Computed values

[DFT-r2SCAN] fcc iridium [Fm3̄m, #225]: volume = 14.2 Å³/atom; vs experiment: volume 14.15 Å³/atom (diffraction)
[DFT-r2SCAN] Mn2Ga5 [P4/mbm]: volume = 14.8 Å³/atom; vs experiment: volume 15.19 Å³/atom (293 K, diffraction)
[r2SCAN+rVV10] AgGaSe₂O₈ [C2/m, #12]: volume = 12.9 Å³/atom
[DFT-r2SCAN] cobalt monophosphide (CoP) [Pnma, #62]: volume = 11.3 Å³/atom; vs experiment: volume 11.66 Å³/atom (diffraction)
[DFT-r2SCAN] Sr2LaRuO6 [R-3]: volume = 14.8 Å³/atom
[DFT-r2SCAN] niccolite (nickel arsenide): volume = 14.1 Å³/atom; vs experiment: volume 14.07 Å³/atom (diffraction)
[DFT-r2SCAN] GaHg₂CuS₄ [I4̄2m, #121]: volume = 22.1 Å³/atom
[DFT-r2SCAN] Ga₄RuCo₃ [Pmmm, #47]: volume = 12.2 Å³/atom
[DFT-r2SCAN] NbMn₂S₆ [C2/m, #12]: volume = 19.9 Å³/atom
[DFT-r2SCAN] Ti₅CO₂N₂ [R3̄m, #166]: volume = 9.8 Å³/atom
[DFT-r2SCAN] Ca₅SeS₄ [I4/mmm, #139]: volume = 23.7 Å³/atom
[DFT-r2SCAN] Mn₃Ta₂Si [P6₃/mmc, #194]: volume = 13.5 Å³/atom
[r2SCAN+U] FeLa₃O₆ [Cmc2₁, #36]: volume = 15.9 Å³/atom
[DFT-r2SCAN] AgLiO₂ [P2₁/c, #14]: volume = 11.2 Å³/atom
[DFT-r2SCAN] cubic cadmium fluoride: volume = 13.0 Å³/atom; vs experiment: volume 13.03 Å³/atom (diffraction)
[DFT-r2SCAN] Co₃NiCa₄Si₈O₂₄ [P1, #1]: volume = 11.0 Å³/atom
[DFT-r2SCAN] Ba3Ge4P6 [P21/m]: volume = 25.6 Å³/atom
[DFT-r2SCAN] ZnZr₃S [Cmcm, #63]: volume = 19.7 Å³/atom
[r2SCAN+rVV10] Cu₂AgSbTe₄ [I4̄2m, #121]: volume = 29.1 Å³/atom
[DFT-r2SCAN] Tb₅GeSi₂ [Cmcm, #63]: volume = 25.1 Å³/atom
[r2SCAN+rVV10] Ge₂Te₃ [P3̄1m, #162]: volume = 29.5 Å³/atom
[DFT-r2SCAN] WSm₂N₄ [Fddd, #70]: volume = 15.8 Å³/atom
[DFT-r2SCAN] In₃YSe₆ [R3, #146]: volume = 26.7 Å³/atom
[DFT-r2SCAN] zinc hexafluorotitanate (ZnTiF₆) [R3̄, #148]: volume = 12.9 Å³/atom
[DFT-r2SCAN] LaMgNi4 [F-43m]: volume = 14.8 Å³/atom
[r2SCAN+rVV10] CS₂O₃F₂ [P3₁21, #152]: volume = 13.3 Å³/atom
[r2SCAN+rVV10] Pb₄Te₃Se [P2/c, #13]: volume = 32.8 Å³/atom
[DFT-r2SCAN] B20 osmium monosilicide: volume = 13.5 Å³/atom; vs experiment: volume 13.22 Å³/atom (diffraction)
[r2SCAN+rVV10] MnCaSe₂ [R3̄m, #166]: volume = 22.7 Å³/atom
[r2SCAN+U] iron(II) oxide (FeO) [C2/c, #15]: volume = 10.3 Å³/atom; vs experiment: FeO (R-3m): volume 10.04 Å³/atom (12 K, diffraction)
[DFT-r2SCAN] orthorhombic NiTiSi [Pnma, #62]: volume = 13.0 Å³/atom; vs experiment: volume 13.19 Å³/atom (diffraction)
[DFT-r2SCAN] AlFeCo₂ [Fm3̄m, #225]: volume = 11.3 Å³/atom